DFT results

- In<sub>5</sub>AlP<sub>4</sub>As<sub>2</sub> (space group P3m1): GGA-PBEsol energy of formation -0.2 eV per atom
- Y<sub>2</sub>Mn<sub>2</sub>IrRuGe<sub>4</sub> (space group C222): r2SCAN meta-GGA net moment 0.6 μB per atom
- MgHfIr2 (space group Fm-3m): TASK density of states within about 0.2 eV of the Fermi level 0.055 states/eV per atom
- Si3Ge7 (space group R3m), -2% biaxial strain in the (0001) plane: GGA-PBEsol lowest optical phonon at the zone centre (negative if imaginary) 47.30 cm⁻¹
- Fe<sub>2</sub>Ni<sub>4</sub>MgHgN<sub>2</sub> (space group I4/mmm): PBEsol+DMFT largest lasting moment of a d shell in the paramagnet 2.063 μB, largest instantaneous moment of a d shell 2.421 μB
- Sr<sub>2</sub>PtH<sub>4</sub> (space group I4/mmm): r2SCAN meta-GGA volume 15 Å³ per atom
- Mg<sub>2</sub>Zn<sub>4</sub>S<sub>2</sub>Te<sub>3</sub>Se (space group C2): HSE06 hybrid DFT calculated band gap 2.2 eV
- In<sub>2</sub>O<sub>3</sub> (space group C2/m): r2SCAN meta-GGA volume 12 Å³ per atom [experimental value: In2O3 (R-3c): volume = 12.61 Å³/atom (diffraction)]
- InAl<sub>5</sub>As<sub>3</sub>Sb<sub>3</sub> (space group P3m1): rev-vdW-DF2 volume 27 Å³ per atom
- NaLiGa<sub>2</sub>Te<sub>4</sub> (space group I-4): r²SCAN+D3(BJ) volume 32 Å³ per atom
- Fr2MoAgBr6 (space group Fm-3m): r²SCANh net moment 0.3 μB per atom
- VN2S6 (space group R3), +2.25% biaxial strain in the (0001) plane: rVV10 density of states within about 0.2 eV of the Fermi level 0.416 states/eV per atom, energy relative to the unstrained cell 7.424 meV/atom, mean in-plane stress, positive in tension 2.902 GPa
- InGeCrF<sub>6</sub> (space group P3), at the lattice parameters of InSnCrF<sub>6</sub>: LDA+U+SOC largest spin moment on one atom 2.959 μB, largest orbital moment on one atom, in size 0.052 μB
- LiLu2TaO6 (space group P21/c): GGA-PBEsol (remark: doubtful) hole mass (harmonic mean over directions) 2.762 m_e
- YSc<sub>2</sub>In<sub>3</sub>N<sub>6</sub> (space group P-3m1): r²SCAN+rVV10 energy of formation -1.1 eV per atom
- K<sub>2</sub>HfTaO<sub>6</sub> (space group Fm-3m): r2SCAN meta-GGA density of states within about 0.2 eV of the Fermi level 0.523 states/eV per atom
- ScZnGaAl (space group Pmmm): GGA-PBEsol lowest optical phonon at the zone centre (negative if imaginary) 127.3 cm⁻¹, electron-phonon coupling constant λ 0.221, electrons' mean free path at 300 K 16.72 nm
- Zr<sub>3</sub>In<sub>2</sub>Al (space group P4/mmm): PET-OMat-S (machine-learned potential) lowest optical phonon at the zone centre (negative if imaginary) 72.42 cm⁻¹
- BeZnSeTe (space group P3m1), 0.5 GPa: r2SCAN meta-GGA mean lattice thermal conductivity at 300 K 20.82 W/(m K), lattice thermal conductivity across the c axis at 300 K 22.56 W/(m K), lattice thermal conductivity along the c axis at 300 K 17.36 W/(m K), mean lattice thermal conductivity at 300 K with a single isotope of each element 22.86 W/(m K)
- Ta4RhAu3 (space group I4/mmm): rev-vdW-DF2 (remark: doubtful: it includes the strain energy of another functional's geometry) energy of mixing from TaRh and TaAu in the P4/mmm structure -6.054 meV/atom
- ordered In0.2Ga0.2Al0.6P (space group Imm2), under biaxial strain of +1% in the (001) plane, other dimensions fixed: r2SCAN meta-GGA (remark: without LO-TO splitting) top optical phonon 459 cm⁻¹
- Ti<sub>2</sub>CuNi<sub>3</sub>Al<sub>2</sub> (space group P-4m2): MACE-MPA-0 (machine-learned potential) energy of formation -0.5 eV per atom
- SiO<sub>2</sub> (space group R32): GGA-PBEsol lowest optical phonon at the zone centre (negative if imaginary) 42.52 cm⁻¹
- Ca<sub>2</sub>Au (space group Cmce): v2-sregTM density of states within about 0.2 eV of the Fermi level 0.788 states/eV per atom